Calculations on PbFCl-type SrFCl with PBEsol yield a V/N of 19 Å³/atom. In experiments on it, the volume is 19.74 Å³/atom (diffraction). With PBE, we obtain for As1 Co4 Ge1 (space group P-6m2) (remark: doubtful) a near-Fermi-level density of states (DOS, window half-width ≈ 0.2 eV) of 0.914 states/eV per atom. With PBE, we obtain for Al2 Co1 Pt1 (space group P4/mmm) (under biaxial strain of +2% in the (001) plane) a V/N of 14 Å³/atom. Calculations on Au1 Co1 Ge2 La1 (space group I-4m2) with PBEsol yield a calculated VBM–CBM gap of 0.0 eV.